DFT results

formula & space group & case & measured & functional & remark & result \\
\hline
Cr$_{4}$AgZnO$_{8}$ & F$\bar{4}$3m & - & - & r²SCAN+rVV10 & - & E$_{f}$ -2.05 eV atom⁻¹ \\
PbHg$_{3}$S$_{2}$Se$_{2}$ & Pmm2 & ordered variant in Amm2 & - & HSE06 hybrid DFT & - & theoretical bandgap energy 1.14 eV \\
Na$_{9}$PTe$_{3}$ & Pm$\bar{3}$m & - & - & GGA-PBEsol & without LO-TO splitting & highest-frequency Γ mode without LO–TO splitting 258 cm^-1 \\
Cd$_{3}$Zn$_{5}$S$_{4}$Se$_{4}$ & P3m1 & - & - & GGA-PBEsol & - & theoretical minimum direct band gap 0.700 eV \\
Fe$_{7}$Co$_{5}$PtNi & P4mm & at a pressure of 10 GPa & - & r2SCAN meta-GGA & - & volumetric strain -4.484 % \\
Cs$_{4}$CdAs$_{2}$ & R$\bar{3}$m & - & - & GGA-PBEsol & doubtful & mean high-frequency relative permittivity 5.589; orientationally averaged refractive index in the long-wavelength limit 2.364 \\
LaTaN2O & Fmmm & started as C2/m & LaTaN2O (alloy, Imma): band gap = 2.0 eV (optical measurement) & HSEsol & - & theoretical minimum direct band gap 1.589 eV; median energy of optical excitations 5.335 eV \\
manganese distannide & I4/mcm & (110)-plane biaxial strain: +2.4% & - & mBEEF & - & magnetic moment 1.19 μB/atom \\
NaCu$_{3}$ZrSe$_{2}$S$_{2}$ & Cmm2 & - & - & PET-MAD-S 1.6+D3(BJ) (machine-learned potential) & - & V/N 21.4 Å^3/atom \\
GeP & Cmc21 & on the lattice of SiP & - & r²SCAN+D3(BJ) & - & hole effective mass m$_{h}$* harmonically averaged over directions 0.630 m_0 \\
NiIrSn$_{8}$ & C222 & - & - & SevenNet-0 (machine-learned potential) & - & compression modulus 61 GPa \\
Mg$_{5}$ZnSSe$_{5}$ & R3 & - & - & GGA-PBEsol & - & elastic constant C$_{13}$ 37.75 GPa; elastic constant C$_{33}$ 74.98 GPa; elastic constant C$_{44}$ 15.21 GPa; ν (Hill average) 0.357; longitudinal wave speed c$_{L}$ in a polycrystal 4.646 km/s; polycrystalline transverse sound velocity 2.191 km/s \\
TmCsTe$_{2}$ & R$\bar{3}$m & - & - & GGA-PBEsol & - & E$_{f}$ -1.25 eV atom⁻¹ \\
La4SiSbS2 & Imma, no. 74 & - & - & r2SCAN meta-GGA & - & density ρ 5.480 g cm⁻³; average nearest-neighbor distance ⟨d$_{NN}$⟩ 3.043 Å; cell length a 8.711 Å; unit-cell parameter b 12.32 Å; c 8.690 Å; mean S-site bond distance (CN = 6) 3.043 Å \\
C$_{10}$H$_{8}$BI$_{2}$N$_{2}$ & P$\bar{1}$ & - & - & DFT-LDA & - & E$_{f}$ -0.19 eV atom⁻¹ \\
Ru$_{2}$PtNiAl$_{4}$ & P4mm & - & - & GGA-PBEsol & - & mean density of states in a window of roughly ±0.2 eV centred on E$_{F}$ 0.436 states/eV per atom; Voigt–Reuss–Hill shear modulus 98.35 GPa; E$_{Hill}$ 253.7 GPa; elastic constant C$_{11}$ 291.2 GPa; elastic constant C$_{12}$ 165.8 GPa; elastic constant C$_{13}$ 136.3 GPa \\
Ca$_{3}$ScNSb$_{2}$ & Immm & +1% uniaxial strain parallel to [010] & - & GGA-PBEsol & - & mean density of states in a window of roughly ±0.2 eV centred on E$_{F}$ 0.040 states/eV per atom; strain energy E$_{s}$ 0.862 meV/atom; σ$_{uniaxial}$ (tensile > 0) 1.220 GPa \\
V$_{4}$Ni$_{3}$ & P6/mmm & - & - & GGA-PBEsol & - & min. optical phonon freq. at Γ (imag. as negative) 154.5 cm^-1 \\
pyrochlore Lu$_{2}$Pt$_{2}$O$_{7}$ & - & - & - & mBJ & - & theoretical minimum direct band gap 2.832 eV \\
Hg$_{2}$TlAlCl$_{4}$ & Cm & - & - & AM05 & doubtful: it relaxed to a cell whose proportions differ from the given one's by over 8% & effective mass of electrons 0.83 m_0 \\
Ca$_{4}$Mg$_{2}$As$_{2}$BiSb & Cm & +0.5% uniaxial strain parallel to [001] & - & vdW-DF3-opt1 & - & theoretical bandgap energy 0.93 eV \\
CsNa2VO4 & I-42m & - & - & DD-r²SCANH & - & theoretical bandgap energy 7.12 eV \\
HfCr$_{3}$Al$_{2}$C$_{2}$ & P3m1 & - & - & GGA-PBEsol & - & compression modulus 179 GPa \\
Cu$_{2}$HPS$_{4}$ & P1 & - & - & GGA-PBEsol & - & V/N 16.2 Å^3/atom \\